[PET-OMat-S (machine-learned potential)] rhombohedral Ga4Al3Sb7 [R3m, #160], Ga(Sb) (q = 0) center (site 7 of 7), 42-atom cell, from the pure elements: E_f = 1.53 eV
[HSE06@PBE] 3C-SiC [F-43m], (110) surface, 15.5 Å film, hydrogen-capped: theoretical smallest direct gap = 2.643 eV; vs measured: bulk SiC (cubic, F-43m): smallest direct gap 6.0 eV (300 K)
[HSE03] BaS2 [C2/c], neutral Ba vacancy, 24-atom cell: theoretical largest gap near EF = 1.928 eV, theoretical energy gap between occupied and unoccupied states = 0.000 eV, net spin magnetic moment per cell = 2 μB, maximum site-projected spin moment = 0.122 μB; vs measured: BaS2 (C2/c): band gap 2.72 eV (nanostructure, diffuse reflectance)
[PBE+D3(BJ)] hexagonal TiMoSe4 [P-6m2, #187], As(Se) center (next to 3 Mo), 6.25% As: a = 3.367 Å, c-axis length = 12.31 Å, average of the 3 shortest interatomic distances from the doping site = 2.544 Å, relative change in volume per atom = -0.695 %
[vdW-DF-cx] zinc-blende FeN [F-43m] (remark: doubtful): electronic density of states near the Fermi level (within about 0.2 eV) = 0.665 states/eV per atom, mean magnitude of the group velocity on the Fermi surface = 3.613 10⁵ m/s
[GFN1-xTB (tight binding)] monoclinic Ge2Si5C5 [Cm, #8]: electronic density of states near the Fermi level (within about 0.4 eV) = 0.175 states/eV per atom
[r2SCAN] Au [Fm-3m]: electronic density of states near the Fermi level (within about 0.4 eV) = 0.300 states/eV per atom, Drude plasma energy ħω_p averaged over directions = 9.249 eV, direction-averaged ρλ = 8.377 10⁻¹⁶ Ω m²; vs measured: plasma energy 8.6 eV (Drude model)
[LDA] ScSbTe3, sheet: EA = 5.07 eV
[PBE] trigonal CaAl2PbSi(11-20) [P3m1, #156], 8.7 Å film: avg. NN distance rNN = 2.668 Å, height difference between the highest and lowest nuclei in the film = 7.826 Å, shortest interatomic distance d_min = 2.452 Å
[LDA] trigonal MoSiC2 [P3m1, #156], V(Si) (q = 0) center (site 2 of 2), 32-atom cell: electronic density of states near the Fermi level (within about 0.4 eV) = 0.441 states/eV per atom
[LDA] cubic MnFe(110) [Pm-3m, #221], 9.7 Å film (remark: doubtful): electronic density of states near the Fermi level (within about 0.2 eV) = 1.268 states/eV per atom, near-EF spin polarization = 44.23 %, maximum site-projected spin moment = 2.668 μB
[PBE] indium nitride (InN), (10-10) surface slab, about 12 Å thick: theoretical smallest direct gap = 0.217 eV
[PBEsol] TiGe2O6 [C2], (001) surface, 17.3 Å film: specific surface energy = 0.52 J/m²
[PBE] monoclinic In4AlAs5 [Cm, #8], V(As) (q = 0) center (site 4 of 5), 30-atom cell, from the pure elements: E_f = 3.20 eV
[PET-MAD-S 1.6+D3(BJ) (machine-learned potential)] 4H-tin disulfide [P6_3mc, #186], two-dimensional structure, 4 layers: cleavage energy = 0.31 J/m²
[r2SCAN] monoclinic Ga2AlSb3 [Cm, #8], V(Sb) (q = 0) center (next to 1 Al and 3 Ga), 30-atom cell, from the pure elements (remark: doubtful): E_f = 3.48 eV
[HSE06@PBE] GaAlN2 [P3m1], (11-20) surface, 9.5 Å film: theoretical smallest direct gap = 3.470 eV
[MEAM (force field)] D022 VPt3 [I4/mmm], (100) surface, 3.8 Å film: specific surface energy = 2.53 J/m²
[AM05] titanium disilicide (TiSi2), (010) surface slab, about 8 Å thick, with Al for the outermost Si: electronic density of states near the Fermi level (within about 0.2 eV) = 0.681 states/eV per atom
[r²SCAN+rVV10] LiFeP [P4/nmm], (100) surface, 9.1 Å film (remark: doubtful): vacuum work function = 4.36 eV
[PBE+D3(BJ)] BiSbS3 [Cm], sheet, 2 layers (remark: doubtful): VBM depth below vacuum = 6.11 eV
[LDA] monoclinic Mg3Zn5O8 [Cm, #8], Al(Zn) center (site 2 of 4), 1 in 10 (remark: doubtful: it includes the strain energy of another functional's geometry): substitutional energy = -2.41 eV
[PBEsol] Ge2TeSe, two-dimensional structure: enthalpy of mixing from the two-dimensional end members GeSe and GeTe of the same structure type = 11.63 meV/atom
[optB88-vdW] Si2CGe [Cm]: electronic density of states near the Fermi level (within about 0.4 eV) = 0.120 states/eV per atom
[PBE] Hf3TiC2N2 [P4mm], (110) surface, 4.5 Å film: electronic density of states near the Fermi level (within about 0.2 eV) = 0.357 states/eV per atom
[r2SCAN] orthorhombic hafnium titanate (HfTiO4) [Pmc2_1, #26], Cu(i) (q = 0) center, 24-atom cell (remark: doubtful): theoretical largest gap near EF = 1.097 eV, theoretical energy gap between occupied and unoccupied states = 0.107 eV; vs measured: HfTiO4 (orthorhombic, Pbcn): optical gap 3.42 eV (film, as deposited, indirect allowed transition, XPS Hf:Ti 0.48:0.52, optical absorption)
[PBE] Hf4TiCN4 [Cm], neutral N vacancy (site 1 of 4), 30-atom cell: mean outward relaxation of the nearest neighbours around the defect = 0.088 Å, maximum host-atom displacement Δr_max = 0.146 Å
[LDA] trigonal TaMoSe2Te2 [P3m1, #156], H(i) (q = 0) center, 24-atom cell, from the pure elements (remark: doubtful: it includes the strain energy of another functional's geometry): E_f = -1.15 eV
[rev-vdW-DF2] trigonal WMoS3Te [P3m1, #156], Se(S) center (site 1 of 3), 1 in 12: theoretical largest gap near EF = 0.537 eV, theoretical energy gap between occupied and unoccupied states = 0.537 eV
[PBE] CoFe3 [P4/mmm], (110) surface, 7.9 Å film: total magnetic moment per atom = 2.36 μB/atom
[PBEsol] monoclinic VNbAs2Cl2 [P2/m, #10]: a = 5.908 Å, b lattice parameter = 3.267 Å, c-axis length = 6.481 Å
[r2SCAN] monoclinic ZrTiPd2Si4 [Pm, #6], Pd(i) (q = 0) center, 32-atom cell (remark: doubtful: the cell, or its vacuum, may be too small for this result): electronic density of states near the Fermi level (within about 0.4 eV) = 0.438 states/eV per atom